DFT results

Mg2Ti3O8 in P1 / PBE0 / calculated direct gap Eg^dir 5.51 eV / crystallographic density Dx 3.95 g/cm³ / formation energy with respect to competing phases 37 meV atom⁻¹
GaCuGe2P4 in I-4 / r2SCAN+rVV10 / crystallographic density Dx 4.35 g/cm³ / formation energy with respect to competing phases -13 meV atom⁻¹ / cohesive energy of the solid 3.93 eV atom⁻¹
MoPr2B2O9 in P-1 / HSE (remark: 4f levels left out) / calculated direct gap Eg^dir 5.03 eV
GaAsS3 in Cmc21 / DD-r2SCANH with spin-orbit coupling / offset of the lowest direct gap above the band gap computed with DD-r²SCANH 0.34 eV
NiScAs in F-43m / r2SCAN with the gap of HSE06, with independent particles / optical constant k of the film at 365 nm 2.18 / refractive index n of the film at 365 nm 3.52
Re2LuPr2CsO12 in R-3 / r2SCAN0 / crystallographic density Dx 5.71 g/cm³ / formation energy with respect to competing phases 63 meV atom⁻¹
V2SiO5 in Fddd / r²SCAN / heat of formation -2.8 eV atom⁻¹
SnMgAg2O4 in C2/m / r²SCAN / crystallographic density Dx 6.57 g/cm³ / formation energy with respect to competing phases -39 meV atom⁻¹ / cohesive energy of the solid 4.30 eV atom⁻¹
tetraindium triselenide in Pnnm / Slack's formula on r2SCAN's elastic constants / lattice thermal conductivity at 300 K from the Slack model 0.9 W/(m·K) [experiment: thermal conductivity 0.84 W/(m K) (polycrystal, 323 K, less the electrons' part, laser flash)]
calcium gallate(311) in Fd-3m / r²SCAN / surface energy γ 0.9 J/m2
LiIn3GaP3TeS in P2 / Boltzmann equation in r2SCAN+rVV10 / relative coherence contribution to the lattice thermal conductivity at 300 K (BTE, r2SCAN) 1.02 % / lattice thermal conductivity anisotropy κ_max/κ_min at 300 K (dispersion-corrected r2SCAN) 2.8 / lattice thermal conductivity along the least conductive direction at 300 K (dispersion-corrected r2SCAN) 3.81 W/(m·K) / mode-averaged phonon linewidth normalized by frequency at 300 K in r2SCAN with van der Waals corrections 0.6 % / mean κ_lat at T = 300 K obtained by solving the phonon Boltzmann equation with r2SCAN force constants 8.15 W/(m·K)
HgSe2 in Pa-3 / HSE / calculated direct gap Eg^dir 0.23 eV / calculated Eg (with SOC) 0.11 eV
NbTaAl2Na4O10 in Pm / HSE / calculated direct gap Eg^dir 3.84 eV
ReHfB4 in Pbam / Meep, on r2SCAN / contrast for dense lines and spaces on the mask 97.4 % / best focus (BF) difference between two pitches on the photomask 5.4 nm
barium tritelluride in P-421m / r²SCAN / V/N 36 A^3/atom
K2GeH2 in P21/m, (10-1) surface / r²SCAN / surface energy γ 0.3 J/m2